Simulation summary

DFT-LDA gives Hf2Ti7(010) (space group #38) (13.6 Å thick) an average distance from each atom to its closest neighbor of 2.657 angstrom, a height difference between the highest and lowest nuclei in the film of 11.33 angstrom and a minimum interatomic distance of 2.532 angstrom. DFT (PBE) predicts that a neutral vacant Co site (VCo) in Co3Sn2S2 (space group #166) (28-atom supercell) has a largest displacement of a host atom of 0.223 angstrom. PBE+D3(BJ) predicts that the (111) surface of cubic Ag2O (space group Pn-3m) (5.4 Å film) (remark: doubtful: it includes the strain energy of another functional's geometry) has a specific surface energy of 0.75 J/m^2. DFT (PBEsol) predicts that MnP-type palladium monosilicide (space group #62) has a cell volume per atom of 14.5 Å³/atom. In experiments on PdSi (Pnma), the volume is 14.65 Å³/atom (diffraction).